First-principles data

Formula & Symmetry & experiment & Method & Result \\
\hline
wurtzite MgS & - & MgS (Fm-3m): formation enthalpy -345 kJ/mol (298 K, thermochemical tables) & r²SCAN & formation energy -1.66 eV/atom \\
trigonal AsCsO$_6$Te & P312 & - & Boltzmann equation in r2SCAN & share of the lattice thermal conductivity that is tunnelling between modes at 300 K by the Boltzmann equation in r2SCAN 2 %; mean lattice thermal conductivity in r2SCAN at 300 K 6.28 W/(m K); ratio of the best direction's lattice thermal conductivity to the worst's at 300 K by the Boltzmann equation in r2SCAN 7.20; lattice thermal conductivity in its worst direction at 300 K by the Boltzmann equation in r2SCAN 1.22 W/(m K); mean width of the phonons, as a share of their frequency, at 300 K by the Boltzmann equation in r2SCAN 1.1 % \\